{"compound": "FeMoB2", "space_group": "I41md", "method": "DFT (PBE)", "magnetic moment per atom [μB per atom]": 0.44}
{"compound": "L10 FeNi", "system": "relaxed from P4/mmm", "experimental value": "FeNi (alloy, Fm-3m): saturation moment per atom = 1.64 μB (magnetic induction)", "method": "DFT (PBE)", "magnetic moment per atom [μB per atom]": 1.63}